Calculated properties

compound; symmetry; system; expt.; theory; volume [Å³/atom]
CdZn2S3; I-4m2; +1% biaxial strain in the (001) plane; -; PBE; 22.2
Sn3CO8; C2; -; -; PBEsol; 12.4
L12 MgAg3; -; -; volume 17.34 Å³/atom (diffraction); AM05; 17.3
cubic Nb6CoCu; Pm-3, #200; -; -; SevenNet-l3i5 (machine-learned potential); 16.8
orthorhombic Cu4In3Sn; Pmm2, #25; -1% uniaxial strain along [100]; -; PET-OMat-S (machine-learned potential); 18.2
wurtzite AlAs; P6_3mc, #186; -; AlAs (F-43m): volume 22.67 Å³/atom (diffraction); GFN1-xTB (tight binding); 21.7
orthorhombic Ga4Al2P5As; Pmm2, #25; -; -; r2SCAN; 20.7
tetragonal CrN; I4/mmm, #139; +1% uniaxial strain along [001]; unstrained CrN (Fm-3m): volume 8.92 Å³/atom (diffraction); PBEsol; 8.5
monoclinic HfTa2C3; C2/m, #12; +1.5% uniaxial strain along [010]; -; PET-OMat-S (machine-learned potential); 11.7
tetragonal Sn3Si; P-4m2, #115; -1.5% biaxial strain in the (100) plane; -; PET-OMAD-S (machine-learned potential); 30.1
orthorhombic HfSn3O8; C222, #21; -0.75% biaxial strain in the (001) plane; -; PBEsol; 13.7
ZnO; P42/mnm; +3% biaxial strain in the (001) plane; unstrained ZnO (P63mc): volume 11.90 Å³/atom (298 K, diffraction); vdW-DF-cx; 12.9